First-principles data

Formula, Space group, Theory, Average volume per atom [A^3/atom], lab value
tetragonal YNbSe4, I41/a, TM, 25.9, -
monoclinic CuB2C8N8, C2/m, r2SCAN+D3(BJ)-ATM, 14.9, -
tetragonal RbKSr2Bi2, P4mm, hybrid DFT (HSE06), 47.4, -
rhombohedral Rb2K2CdP2, R-3m, MACE-MPA-0 (machine-learned potential), 38.8, -
orthorhombic Pb4CdTe2S3, Immm, MACE-MPA-0 (machine-learned potential), 29.6, -
Pd4Co3CuO8, R-3m, DFT-PBEsol, 10.3, -
monoclinic PtNi3Si4, P21/m, r2SCAN+rVV10, 12.6, -
HfRuGa, P-62m, DFT (r2SCAN), 16.0, -
HfGeO4, I41/amd, OFR2, 11.5, HfGeO4 (I41/a): volume = 10.34 Å³/atom (diffraction)
Nb3SnS8, Cm, rev-vdW-DF2, 20.0, -
CaIn2Te3S, C2, DFT (r2SCAN), 32.5, -
rhombohedral TiTaCN, R3m, DFT-PBEsol, 10.2, -
BaPdGe2, R-3m, DFT (r2SCAN), 23.9, -
tetragonal Cs5HF4, I4/m, DFT-PBEsol, 27.0, -
orthorhombic Mo6Ag, Fmmm, PET-OMat-S (machine-learned potential), 16.0, -
NbRhNi, Amm2, DFT (r2SCAN), 14.0, -
monoclinic KIrTeSe, C2/m, DFT (r2SCAN), 25.5, -
B2 MgTb, -, DFT (r2SCAN), 27.3, volume = 27.35 Å³/atom (diffraction)
hexagonal Ta3Ru3GeSi2, P-62m, N12, 14.7, -
hexagonal GeO2, -, MACE-MPA-0 (machine-learned potential), 14.4, "volume = 13.54 Å³/atom (298 K, diffraction)"
monoclinic KRhS2, C2/m, DFT-PBEsol, 19.7, -
orthorhombic ZrSc7Si, Fmm2, hybrid DFT (HSE06), 22.8, -
monoclinic Ba2CaSnTe4, P2/m, DFT-PBEsol, 36.4, -
monoclinic Zr6C4NO, C2/m, MACE-MPA-0 (machine-learned potential), 12.9, -
tetragonal Hf2FePdSb2, I-42d, PET-OMat-S (machine-learned potential), 20.0, -
Ru2PtCuAl2, P4/mmm, PET-MAD-S 1.6 (machine-learned potential), 13.4, -
Sr2CaTcO6, I4/m, DFT (r2SCAN), 13.7, -
tetragonal Pb5MgTe3Se3, P4/mmm, PET-OMat-S (machine-learned potential), 31.7, -
monoclinic Sr2AlGeAs, P21/m, DFT (r2SCAN), 29.8, -
monoclinic ScIn3S6, P21/m, DFT-PBEsol, 20.4, -
monoclinic Cd4TeSe2S, Cm, DFT (r2SCAN), 29.5, -
tetragonal Hf2MnIr2NiAl2, P-4m2, vdW-DF3-opt1, 14.6, -